Calculated properties

We ran r²SCAN on the lanthanum titanium aluminum oxide LaTi2AlO6 [No. 31] and found that its density is 5.241 g/cm³, its average nearest-neighbor distance is 1.909 Å, its lattice constant a is 8.038 Å, its cell parameter along the b axis is 5.296 Å, its c-axis lattice parameter is 5.323 Å and its average of the 6 shortest interatomic distances from the Ti site is 2.072 Å.

When ordered Sc0.8Ga0.2N [No. 87] is calculated with GGA-PBEsol, the density is 4.888 g/cm³, the average nearest-neighbor distance is 2.201 Å, the lattice constant a is 6.992 Å, the c-axis lattice parameter is 4.441 Å and the average of the 6 shortest interatomic distances from the Ga site is 2.209 Å.

We ran PBE+D3(BJ) on Sb3Te6Y [No. 160] and found that its density is 6.367 g/cm³, its average nearest-neighbor distance is 3.018 Å, its lattice constant a is 4.272 Å, its c-axis lattice parameter is 60.39 Å and its average of the 6 shortest interatomic distances from the Y site is 3.060 Å.

When the zirconium platinum silicide ZrPtSi [No. 62] is calculated with GGA-PBE, the density is 10.52 g/cm³, the average nearest-neighbor distance is 2.589 Å, the lattice constant a is 6.646 Å, the cell parameter along the b axis is 3.928 Å, the c-axis lattice parameter is 7.607 Å and the average of the 15 shortest interatomic distances from the Zr site is 3.070 Å. As measured, it has a = 6.597, b = 3.902, c = 7.539 Å (quoted from experiment, on the paper's own axes).

We ran GGA-PBE on NbO6SbSr2 [No. 123] and found that its density is 5.486 g/cm³, its average nearest-neighbor distance is 2.220 Å, its lattice constant a is 4.190 Å, its c-axis lattice parameter is 8.380 Å and its average of the 6 shortest interatomic distances from the Sb site is 2.144 Å.

When the lithium aluminum niobium phosphide LiAlNbP3 [No. 40] is calculated with GGA-PBEsol, the density is 3.203 g/cm³, the average nearest-neighbor distance is 2.388 Å, the lattice constant a is 4.999 Å, the cell parameter along the b axis is 6.969 Å, the c-axis lattice parameter is 13.08 Å and the average of the 5 shortest interatomic distances from the Nb site is 2.460 Å.

We ran GGA-PBE on ClCuINa [No. 160] (under 2 GPa) and found that its density is 4.054 g/cm³, its average nearest-neighbor distance is 2.493 Å and its average of the 6 shortest interatomic distances from the Cu site is 2.796 Å.

We ran GGA-PBEsol on intermetallic CoPt [No. 221] (under 4 GPa) and found that its density is 16.40 g/cm³, its average nearest-neighbor distance is 2.556 Å and its minimum Pt–neighbor distance d_min is 2.556 Å. Measurements on CoPt (phase not stated) at ambient pressure find a density of 15.7 g/cm³ (X-ray density).

We ran GGA-PBE on the lead germanide PbGe7 [No. 25] and found that its density is 5.703 g/cm³, its average nearest-neighbor distance is 2.532 Å, its lattice constant a is 4.161 Å, its cell parameter along the b axis is 8.401 Å, its c-axis lattice parameter is 5.960 Å and its average of the 4 shortest interatomic distances from the Pb site is 2.726 Å.

When NaS [Fm-3m] (at 6 GPa) is calculated with r²SCAN, the density is 2.383 g/cm³, the average nearest-neighbor distance is 2.677 Å and the minimum Na–neighbor distance d_min is 2.677 Å. In experiments on NaS (α, Na2O2 type, P-62m) at ambient pressure, the density is 2.01 g/cm³.

We ran GGA-PBEsol on CoNiGe2 [P21] and found that its density is 8.925 g/cm³, its average nearest-neighbor distance is 2.386 Å, its lattice constant a is 4.602 Å, its cell parameter along the b axis is 4.614 Å, its c-axis lattice parameter is 4.607 Å and its conventional-cell β is 90.21 deg.

When C5PbSi5Sn [No. 8] is calculated with GGA-PBEsol, the density is 5.010 g/cm³, the average nearest-neighbor distance is 1.956 Å, the lattice constant a is 12.03 Å, the cell parameter along the b axis is 3.171 Å, the c-axis lattice parameter is 9.149 Å and the conventional-cell β is 90.98 deg.

We ran GGA-PBE on the zirconium hafnium tin telluride Zr2HfSnTe8 [No. 10] and found that its density is 6.192 g/cm³, its average nearest-neighbor distance is 2.903 Å, its cell parameter along the b axis is 8.124 Å, its conventional-cell β is 90.06 deg and its average of the 6 shortest interatomic distances from the Hf site is 2.886 Å.

When the hafnium titanium tantalum silicide Hf4TiTa5Si6 [No. 143] is calculated with GGA-PBEsol, the density is 11.51 g/cm³, the average nearest-neighbor distance is 2.626 Å, the lattice constant a is 7.634 Å, the c-axis lattice parameter is 5.247 Å and the average of the 8 shortest interatomic distances from the Ti site is 2.658 Å.

When intermetallic LiZn [No. 221] is calculated with GGA-PBEsol, the density is 4.257 g/cm³ and the lattice constant a is 3.044 Å.

When B2NP [P-6m2] is calculated with rev-vdW-DF2, the density is 2.253 g/cm³, the average nearest-neighbor distance is 1.686 Å, the lattice constant a is 2.920 Å, the c-axis lattice parameter is 6.649 Å and the average of the 3 shortest interatomic distances from the B site is 1.686 Å.